According to r2SCAN meta-GGA, monoclinic Cs2 Ir1 K2 O4 (C2/m) has a site magnetic moment (max.) of 1.16 μB, a saturation magnetisation μ_0M_s of 0.00 T and an energy gain of the FM state over the most stable alternative spin configuration of -6 meV per magnetic atom.
At the r2SCAN+rVV10 level, orthorhombic Cr2 Cs1 F7 (Cmcm) shows a shear modulus G of 30 GPa and a tensile modulus of 73 GPa.
At the r2SCAN+D4 level, trigonal Ta1 Te2 (P-3m1) shows a mean atomic volume of 28.1 Å³/atom. When Ta1 Te2 (C2/m) is measured, the volume is 26.32 Å³/atom (diffraction).
According to DFT (PBE), monoclinic Lu5 Mn2 O12 (C2/m) has an E_f of -2.89 eV/atom.
At the HSE06 hybrid DFT level, monoclinic Rb2 S3 Te1 Zn3 (Cc) shows a computed lowest direct bandgap of 3.48 eV.
According to r2SCAN+rVV10, Li2S (Pnma) has an E_f of -1.46 eV/atom. Experiment gives Li2S (Fm-3m) a formation enthalpy of -441 kJ/mol (298 K).
According to DFT (PBE), half-Heusler MnNiSb has a magnetic moment of 1.33 μB/atom. When it is measured, the saturation moment per atom is 1.33 μB (C1_b half-Heusler).
At the r2SCAN+rVV10 level, tetragonal B2 H8 Mg1 (P-4n2) shows a mean atomic volume of 8.2 Å³/atom.
At the HSE06 hybrid DFT level, orthorhombic Br6 In1 Rb1 Sn2 (Pmc2_1) shows a computed band gap of 2.04 eV.
According to rev-vdW-DF2, LiTi2Cl6 (P-31m) has an E_f of -1.81 eV/atom.
At the r2SCAN+U+rVV10 level, tetragonal Cl2 F1 Ti1 (P4_2/mmc) shows a mean atomic volume of 20.4 Å³/atom.
According to DFT (PBEsol), cubic Se4 Ta1 Tl3 (I-43m) has an E_f of -0.52 eV/atom.
According to r2SCAN+rVV10, Ruddlesden-Popper Sr2ZrO4 has an E_f of -3.44 eV/atom.
According to r2SCAN+rVV10, hexagonal Li1 Sb5 U3 (P6_3/mcm) has a mean atomic volume of 25.1 Å³/atom.
According to r2SCAN+D4, (S2N2)(SF2)2 (P-1) has a volumetric mass density of 2.28 g/cc and a ΔE vs. competing phases of 524 meV per atom.
At the DFT (PBE) level, cubic Be2 Os1 Ta1 (Fm-3m) shows a volumetric mass density of 13.49 g/cc, a ΔE vs. competing phases of 200 meV per atom, a cohesive energy per atom of 6.10 eV/atom and a N(E_F) of 0.31 per eV per atom.
According to r2SCAN meta-GGA, LaAuAl (Imm2) has a volumetric mass density of 8.48 g/cc, a cohesive energy per atom of 4.47 eV/atom and a N(E_F) of 0.516 per eV per atom.
At the r2SCAN+rVV10 level, monoclinic Au1 I3 K1 (P2_1/c) shows a volumetric mass density of 5.31 g/cc and a cohesive energy per atom of 2.53 eV/atom.
At the r2SCAN meta-GGA level, tetragonal Cr5 Ga1 Ge2 (I4/mcm) shows a magnetic moment of 0.00 μB/atom.
At the r2SCAN+U level, tetragonal Cl4 Co1 Sr1 (I4_1/a) shows a volumetric mass density of 3.13 g/cc and a ΔE vs. competing phases of 16 meV per atom.
According to r2SCAN+rVV10, tetragonal Au1 Cs2 I7 (I4/mmm) has an E_f of -0.77 eV/atom.
According to r2SCAN meta-GGA, trigonal N3 O1 U5 (P3m1) (remark: the magnetic order is undecided) has a site magnetic moment (max.) of 1.73 μB, a saturation magnetisation μ_0M_s of 0.19 T, a magnitude of the spin polarization at the Fermi level of 6 % and an energy gain of the FM state over the most stable alternative spin configuration of -7 meV per magnetic atom.
At the r2SCAN meta-GGA level, monoclinic B1 Co4 P3 (Pm) shows a volumetric mass density of 6.76 g/cc, a ΔE vs. competing phases of 75 meV per atom, a cohesive energy per atom of 4.79 eV/atom and a N(E_F) of 0.18 per eV per atom.
At the DFT (PBE) level, tetragonal As1 Li1 Na5 (P4/nmm) shows a mean atomic volume of 30.5 Å³/atom.